Calculated properties

Q: What does the RPA on formation and cohesion (on PBEsol's orbitals) give for β-PtZr (remark: from hcp Zr)?
A: The formation energy in the random phase approximation is -0.95 eV/atom.
When PtZr (Cmcm) is measured, the formation enthalpy is -190 kJ/mol, or -0.99 eV/atom.

Task: estimate the the RPA on formation and cohesion (on PBE's orbitals) result for L12 Ir3Nb.
Answer: formation energy in the random phase approximation -0.66 eV/atom and E_coh (RPA) 7.59 eV/atom

Task: estimate the the RPA on formation and cohesion (on PBEsol's orbitals) result for HgZr2 (I4/mmm, #139) (remark: from hcp Zr).
Answer: formation energy in the random phase approximation -0.23 eV/atom

Task: estimate the the RPA on formation and cohesion (on PBEsol's orbitals) result for Pt2MgSc (Fm-3m, #225).
Answer: formation energy in the random phase approximation -1.08 eV/atom

Task: estimate the the RPA on formation and cohesion (on PBEsol's orbitals) result for L12 InMg3 (remark: from fcc In).
Answer: formation energy in the random phase approximation -0.09 eV/atom

Task: estimate the the RPA on formation and cohesion (on PBEsol's orbitals) result for CsBrO3 (R3m, #160).
Answer: formation energy in the random phase approximation -0.72 eV/atom and E_coh (RPA) 2.50 eV/atom
Experimentally, it has a formation enthalpy of -89.82 kcal/mol (298 K).

Task: estimate the the RPA on formation and cohesion (on PBEsol's orbitals) result for NiLaGe2 (Cmcm, #63).
Answer: formation energy in the random phase approximation -0.78 eV/atom

Q: What does the RPA on formation and cohesion (on PBEsol's orbitals) give for LiCaYF6 (C2/c)?
A: The formation energy in the random phase approximation is -3.96 eV/atom and the E_coh (RPA) is 5.14 eV/atom.

Task: estimate the the RPA on formation and cohesion (on PBEsol's orbitals) result for Ni2AlSi (P63/mmc).
Answer: formation energy in the random phase approximation -0.51 eV/atom

Q: What does the RPA on formation and cohesion (on PBEsol's orbitals) give for IrLaGe (I41md, #109)?
A: The formation energy in the random phase approximation is -0.80 eV/atom.

Task: estimate the the RPA on formation and cohesion (on PBEsol's orbitals) result for In3Zr (I4/mmm, #139) (remark: from hcp Zr and fcc In).
Answer: formation energy in the random phase approximation -0.31 eV/atom

Task: estimate the the RPA on formation and cohesion (on PBEsol's orbitals) result for TcNb2 (I4/mmm, #139).
Answer: formation energy in the random phase approximation -0.29 eV/atom

Task: estimate the the RPA on formation and cohesion (on PBEsol's orbitals) result for Heusler Ni2LiGe.
Answer: formation energy in the random phase approximation -0.35 eV/atom

Q: What does the RPA on formation and cohesion (on PBEsol's orbitals) give for LaI (P63/mmc, #194)?
A: The formation energy in the random phase approximation is -1.20 eV/atom.

Q: What does the RPA on formation and cohesion (on PBEsol's orbitals) give for MnP4 (Cc) (remark: from α-Mn)?
A: The formation energy in the random phase approximation is -0.38 eV/atom.

Q: What does the RPA on formation and cohesion (on PBEsol's orbitals) give for SnRbAs (P63mc, #186) (remark: from white Sn)?
A: The formation energy in the random phase approximation is -0.46 eV/atom.

Task: estimate the the RPA on formation and cohesion (on PBEsol's orbitals) result for GaCa (Cmcm, #63).
Answer: formation energy in the random phase approximation -0.47 eV/atom and E_coh (RPA) 2.55 eV/atom

Task: estimate the the RPA on formation and cohesion (on PBEsol's orbitals) result for PtMg2 (I4/mcm, #140).
Answer: formation energy in the random phase approximation -0.70 eV/atom
When it is measured, the formation enthalpy is -195.6 kJ/mol (powder, 298 K, solution calorimetry in tin).

Q: What does the RPA on formation and cohesion (on PBEsol's orbitals) give for chalcopyrite GaAgTe2?
A: The formation energy in the random phase approximation is -0.32 eV/atom and the E_coh (RPA) is 2.73 eV/atom.
Experimentally, it has a formation enthalpy of -119.6 kJ/mol (298 K, EMF) and a cohesive energy of 2.81 eV per atom (mass spectrometry).

Task: estimate the the RPA on formation and cohesion (on PBEsol's orbitals) result for MgOsGe2 (Cmcm).
Answer: formation energy in the random phase approximation -0.16 eV/atom and E_coh (RPA) 4.36 eV/atom

Q: What does the RPA on formation and cohesion (on PBEsol's orbitals) give for CoMgGe (Pnma, #62) (remark: from ferromagnetic hcp Co)?
A: The formation energy in the random phase approximation is -0.27 eV/atom.

Task: estimate the the RPA on formation and cohesion (on PBEsol's orbitals) result for YNi2Si (Pnma).
Answer: formation energy in the random phase approximation -0.69 eV/atom

Task: estimate the the RPA on formation and cohesion (on PBEsol's orbitals) result for Ga3Nb (I4/mmm, #139).
Answer: formation energy in the random phase approximation -0.38 eV/atom

Q: What does the RPA on formation and cohesion (on PBEsol's orbitals) give for Al2Cu9Li5Si4 (P-4m2, #115)?
A: The formation energy in the random phase approximation is -0.20 eV/atom and the E_coh (RPA) is 3.21 eV/atom.